RuB2 (Pmmn) by isotropic Eliashberg theory in r²SCAN => superconducting temperature by isotropic Eliashberg theory in r2SCAN 0.5 K; vs experimental value: superconducting temperature = 1.5 K (by magnetic susceptibility, on a polycrystal)
zirconium titanium nitride Zr₂TiN₂ (C2/m, no. 12) by isotropic Eliashberg theory in r²SCAN => superconducting temperature by isotropic Eliashberg theory in r2SCAN 0.1 K
intermetallic ZrTi₂Co (Cmcm, no. 63) by isotropic Eliashberg theory in r²SCAN => superconducting temperature by isotropic Eliashberg theory in r2SCAN 10.5 K